Simulation summary

[PET-OMat-S+D3(BJ) (machine-learned potential)] As2Sb2SeTe5 [Pm], two-dimensional structure, 1-layer slab: energy of cleavage = 0.4 J m-2
[MACE-MPA-0 (machine-learned potential)] Au3Ag [C2/m]: enthalpy of formation = 0.0 eV atom⁻¹
[WC] rutile HfO2 (001) [P42/mnm], t_film = 6.4 Å: E_vac − E_VBM = 6.5 eV
[PBE0] GeSiO4 [I41md], (110) surface, 6.5 Å film: electron affinity = 4.5 eV
[PET-OMAD-S (machine-learned potential)] MoSiO4 [Cmmm]: lowest zone-center optical phonon frequency (negative if imaginary) = 175.4 1/cm
[DFT-PBE] CsKSnCl6 (110) [F-43m], t_film = 7.4 Å: E_vac − E_VBM = 7.2 eV
[DFT (LDA)] BiInSe3 [R3m], two-dimensional structure, 1-layer slab: theoretical VBM–CBM gap = 1.0 eV; vs observed: BiInSe3 (alloy, R-3m): band gap 0.85 eV (film, optical)
[DFT (LDA)] GaBN2 [P3m1], (11-20) surface, 8.6 Å film: electron affinity = 3.3 eV
[DFT-PBEsol] TlAlPAs (11-20) [P3m1], t_film = 4.1 Å: E_vac − E_VBM = 5.5 eV
[DFT-PBEsol] Rh2SbSe8 [P-1]: enthalpy of formation = -0.3 eV atom⁻¹
[DFT (r2SCAN)] Sc2In2GaN5 [R3m], C dopant on a N site (C(N)) (next to 3 In and 3 Sc), 1 of 20 replaced: substitutional energy = 3.7 eV
[DFT (LDA)] Mg4CdCuO6 [P2/m], neutral vacancy on the O sublattice (V(O)) (site 3 of 4), calculated in a cell of 24 atoms: average outward breathing displacement of the defect's nearest neighbours = 0.117 angstrom, maximum host-atom displacement = 0.177 angstrom
[DFT (r2SCAN)] AgCuAl3 [P3m1], Pb dopant on an Ag site (Pb(Ag)), 1 of 6 replaced: lattice parameter a = 4.208 angstrom, length of lattice vector c = 5.367 angstrom, mean distance between the dopant and its 11 nearest neighbours = 3.075 angstrom, relative change in volume per atom = 3.241 %
[DFT-PBEsol] CoNiCu (010) [Imm2], t_film = 5.4 Å: magnetization M = 0.8 Bohr magnetons per atom
[MACE-MPA-0 (machine-learned potential)] GeSi3C [P1], O dopant on a C site (O(C)) (next to 3 Ge and 1 Si), 1 of 6 replaced (remark: doubtful: it relaxed to a cell whose proportions differ from the given one's by over 8%): substitutional energy = -2.5 eV
[DFT-PBE] VTiO4 [Cmmm]: lattice parameter a = 6.518 angstrom, lattice constant b = 6.578 angstrom, length of lattice vector c = 2.906 angstrom, density = 4.340 g cm⁻³, mean nearest-neighbour (NN) spacing = 1.937 angstrom, V–neighbour distance averaged over the 6 closest atoms = 1.940 angstrom
[DFT-PBEsol] bcc Fe [Im-3m], (111) surface, 7.2 Å film: mean nearest-neighbour (NN) spacing = 2.348 angstrom, distance between the top and bottom atomic planes of the slab = 6.237 angstrom, shortest interatomic distance = 2.321 angstrom
[PET-OMat-S (machine-learned potential)] TiNbRu2 (110) [P4/mmm], t_film = 6.6 Å: surface energy per unit area = 2.3 J m-2
[DFT (r2SCAN)] IrPdGe [P4/nmm], neutral vacancy on the Ir sublattice (V(Ir)), calculated in a cell of 24 atoms (remark: doubtful: the cell's symmetry or starting geometry may have kept it from a lower structure): average outward breathing displacement of the defect's nearest neighbours = -0.064 angstrom, maximum host-atom displacement = 0.248 angstrom
[DFT (LDA)] Sb4SeS2Te3 [P1] (remark: doubtful: the gap is so narrow that the bands may be inverted): average electron effective mass = 0.17 m₀
[DFT-PBEsol] Mg2CdZnTe4 [P3m1], Li dopant on a Zn site (Li(Zn)), 1 of 4 replaced: theoretical HOMO-LUMO gap = 0.000 eV
[DFT-PBEsol] ScZnAlO4 [R3m]: lowest zone-center optical phonon frequency (negative if imaginary) = 92.40 1/cm, average ε∞ = 4.230, direction-averaged n(0) = 2.057, linear birefringence (e-ray index minus o-ray index) = -0.007
[DFT-PBEsol] B1 YBi: electronic density of states near the Fermi level (within about 0.2 eV) = 0.153 states/eV per atom, Fermi velocity averaged over the Fermi surface = 7.388 10⁵ m/s
[DFT-PBE] LaGa2 [P6/mmm]: lattice parameter a = 4.347 angstrom, length of lattice vector c = 4.454 angstrom, density = 6.341 g cm⁻³, mean nearest-neighbour (NN) spacing = 2.792 angstrom, shortest interatomic distance = 2.510 angstrom; vs observed: a = 4.329 Å (hexagonal)